Calculated properties

1. antifluorite Na2S [Fm-3m]: PET-OMat-S+D3(BJ) (machine-learned potential) volume 22.3 Å³ per atom [experiment: volume 23.39 Å³/atom (diffraction)]
2. FeB-type zirconium monogermanide: GGA-PBEsol lattice constant a 7.017 Å, lattice constant b 3.893 Å, lattice constant c 5.363 Å, density 7.430 g/cm³, mean distance to the nearest neighbour 2.678 Å
3. tetragonal lead manganese mercury oxide (Pb₂MnHgO₄) [P4/mmm]: GGA-PBE largest spin moment on one atom 2.559 μB
4. SnSi5 [Imm2], at 0.5 GPa: GW (G0W0@PBE) calculated smallest direct gap 1.065 eV
5. Hf4CN3 [Cmmm], +1.5% uniaxial strain along [010], other dimensions held: PET-OMat-S (machine-learned potential) energy relative to the unstrained cell 3.907 meV/atom, uniaxial stress, positive in tension 6.812 GPa
6. HfSiO4 [P-3m1]: HSE06@PBE calculated smallest direct gap 5.441 eV
7. rhombohedral tribarium tungstate (Ba₃WO₆) [R-3]: r²SCAN (remark: doubtful) hole mass (harmonic mean over directions) 3.946 m_e
8. orthorhombic Sn₂GeSiO₈ [Cmm2]: mBJ calculated smallest direct gap 3.074 eV